DFT results

## Cd3STe2 (Imm2), neutral Li interstitial, 30-atom cell
DFT (r2SCAN) results
computed widest gap in the density of states around E_F: 0.997 eV
computed E_gap (HOMO-LUMO): 0.000 eV

## tetragonal germania, Te incorporated on the O sublattice, 1 out of 32
r2SCAN50 results
computed widest gap in the density of states around E_F: 4.634 eV
computed E_gap (HOMO-LUMO): 4.634 eV
measured: undoped GeO2 (rutile, P42/mnm): band gap 4.68 eV

## Fr4AuBr3 (Cmmm), neutral Br vacancy (site 2 of 2), 32-atom cell
hybrid DFT (HSE06) results
computed widest gap in the density of states around E_F: 2.894 eV
computed E_gap (HOMO-LUMO): 0.369 eV
cell spin magnetic moment: 1 Bohr magnetons
maximum site-projected spin moment: 0.021 Bohr magnetons

## tritin tetroxide (Sn₃O₄) (#14), Ag incorporated on the Sn sublattice (3-fold site), 1 out of 12
hybrid DFT (HSE06) results
computed widest gap in the density of states around E_F: 0.797 eV
computed E_gap (HOMO-LUMO): 0.000 eV
measured: Sn3O4 (P21/c): band gap 2.61 eV (nanostructure, diffuse reflectance)

## tetragonal lanthanum vanadate (#141), Fe incorporated on the vanadium sublattice, 1 out of 6
DFT (LDA) results
remark: doubtful
computed widest gap in the density of states around E_F: 0.673 eV
measured: undoped LaVO4 (monoclinic monazite, P21/c): band gap 3.5 eV (powder)

## Cd₂HgS₄Zn (#6)
DD-r2SCANH results
computed widest gap in the density of states around E_F: 2.157 eV
computed E_gap (HOMO-LUMO): 2.157 eV

## wurtzite-stannite CZGS, Ca incorporated on the Cu sublattice, 1 out of 8
DFT-PBEsol results
remark: doubtful
computed widest gap in the density of states around E_F: 0.333 eV
measured: undoped Cu2ZnGeS4 (orthorhombic, Pmn21): band gap 2.1 eV

## Cd₃SSeTe (#186), P incorporated on the S sublattice, 1 out of 6
hybrid DFT (HSE06) results
remark: doubtful
computed widest gap in the density of states around E_F: 1.024 eV

## 24R-silicon carbide, Cd incorporated on the Si sublattice (site 1 of 8), 4.17% Cd substitution
DFT-PBEsol results
remark: doubtful: the moment doesn't fit the electron count, so bands are partly filled on this k-mesh
computed widest gap in the density of states around E_F: 0.867 eV
computed E_gap (HOMO-LUMO): 0.000 eV
measured: undoped SiC (24-layer polytype, R3m): band gap 2.73 eV (the lowest indirect exciton gap, at an unstated temperature)

## As₆Ga₃In₄P (#1), neutral Ga vacancy defect (site 3 of 3), 28-atom supercell
hybrid DFT (HSE06) results
computed widest gap in the density of states around E_F: 0.635 eV
computed E_gap (HOMO-LUMO): 0.000 eV

## Cd2SnO4 (Pbam), Br substituting for O (5-fold site), 6.25% Br
hybrid DFT (HSE06) results
computed widest gap in the density of states around E_F: 1.463 eV
computed E_gap (HOMO-LUMO): 0.000 eV

## Cd₅MgS₂Te₄ (#156)
r2SCAN+D3(BJ)-ATM results
computed widest gap in the density of states around E_F: 0.677 eV
computed E_gap (HOMO-LUMO): 0.677 eV

## CuLaO₃ (#40)
BEEF-vdW results
computed widest gap in the density of states around E_F: 0.812 eV
computed E_gap (HOMO-LUMO): 0.812 eV

## wolframite indium niobate, Cu incorporated on the In sublattice, 12.5% Cu substitution
hybrid DFT (HSE06) results
computed widest gap in the density of states around E_F: 2.491 eV
computed E_gap (HOMO-LUMO): 2.072 eV
cell spin magnetic moment: 2 Bohr magnetons
maximum site-projected spin moment: 1.119 Bohr magnetons

## UPb2TeO8 (P21/c), neutral O vacancy (site 2 of 4), 24-atom cell
DSH results
computed widest gap in the density of states around E_F: 3.756 eV
computed E_gap (HOMO-LUMO): 3.756 eV

## ullmannite-type IrSbSe
r2SCAN+SOC results
computed widest gap in the density of states around E_F: 1.369 eV
computed E_gap (HOMO-LUMO): 1.369 eV

## MgCu2SiS4 (Pmn21)
RS-DDH results
computed widest gap in the density of states around E_F: 3.192 eV
computed E_gap (HOMO-LUMO): 3.192 eV
measured: band gap 3.2 eV (powder, UV/Vis/NIR diffuse reflectance)

## ordered AlP₀.₅As₀.₅ (#29), S incorporated on the As sublattice, 1 out of 8
N12 results
computed widest gap in the density of states around E_F: 0.476 eV
computed E_gap (HOMO-LUMO): 0.000 eV

## In3GaPAs3 (P3m1), Si substituting for As (next to 3 Ga and 1 In), 1 in 12
MS0 results
computed widest gap in the density of states around E_F: 0.260 eV
computed E_gap (HOMO-LUMO): 0.000 eV

## Ba₂GaLiS₄ (#11)
DD-PBE0 results
computed widest gap in the density of states around E_F: 3.599 eV
computed E_gap (HOMO-LUMO): 3.599 eV
measured: band gap 3.54 eV (diffuse reflectance)

## Al₄AsGa₄Sb₇ (#1), neutral antisite As on the Ga sublattice (site 1 of 4), 32-atom supercell
hybrid DFT (HSE06) results
computed widest gap in the density of states around E_F: 0.575 eV
computed E_gap (HOMO-LUMO): 0.575 eV

## Cd₂HgTe₃ (#5), neutral antisite Hg on the Te sublattice (3-fold site), 24-atom supercell
HSE12s results
computed widest gap in the density of states around E_F: 0.663 eV
computed E_gap (HOMO-LUMO): 0.663 eV

## Cd₃Se₂Te (#157), Ga incorporated on the Cd sublattice (next to 4 Se), 1 out of 18
hybrid DFT (HSE06) results
computed widest gap in the density of states around E_F: 0.954 eV
computed E_gap (HOMO-LUMO): 0.000 eV

## AlGa₂PSb₂ (#119)
DFT-PBEsol results
computed widest gap in the density of states around E_F: 0.447 eV
computed E_gap (HOMO-LUMO): 0.447 eV